First-principles data

Formula; Space group; System; experiment; Theory; Remark; Ionization potential [eV]
m-HfO2; -; (010) slab, 5.2 Å slab; -; DFT (PBE); -; 3.90
Ca2SrPBi; -; (110)-cut slab, ca. 9 Å thick, in the ordered crystal's own setting, outermost Bi sites occupied by Sb; -; DFT (PBE); -; 3.55
YSc3InN5; Imm2; (010) surface, 4.6 Å film; -; r2SCAN meta-GGA; -; 3.75
tantalum oxide Ta2O5; #59; (010) slab, 6.6 Å slab; -; optB86b-vdW; -; 5.79
orthorhombic GeSe; -; 2D form, 3-layer; GeSe (orthorhombic (GeS-type, Pnma)): ionisation energy = 5.47 eV (photoemission); rev-vdW-DF2; -; 4.72
CsAsF6; #148; (11-20) slab, 7.4 Å slab; -; r2SCAN meta-GGA; -; 9.75
Mo3Se5Te; #8; 2D form, number of layers: 1; -; rev-vdW-DF2; doubtful; 5.25
strontium iodide SrI2; #62; (100) slab, 6.3 Å slab; -; PBE+D4; -; 6.45
ordered Ga0.5Al0.5Sb; #160; (11-20) slab, 4.3 Å slab; -; DFT-LDA; -; 5.14
calcium fluoride CaF2; #26; (010) slab, 12.5 Å slab; CaF2 (Fm-3m): ionisation energy = 11.96 eV (printed as work function, Fermi energy plus half the gap); DFT (PBEsol); -; 7.71
lead sulfide PbS; -; 2D form; -; r2SCAN meta-GGA; -; 4.64
wurtzite GaSb; #186; (10-10) slab, 11.4 Å slab; GaSb (F-43m): ionisation energy = 4.71 eV (photothreshold); DFT (PBE); -; 4.49
SnGeSe2; P21/m; sheet, 1 layer; -; DFT-LDA; -; 5.01
K4PtPd intermetallic; #166; (11-20) slab, 5.4 Å slab; -; vdW-DF; -; 2.17
AlIn2SbAs2; #156; (11-20) slab, 4.4 Å slab; -; DFT (PBE); -; 5.18
niobium vanadium oxide NbVO5; #8; (010) slab, 9.3 Å slab; -; SCAN; -; 7.11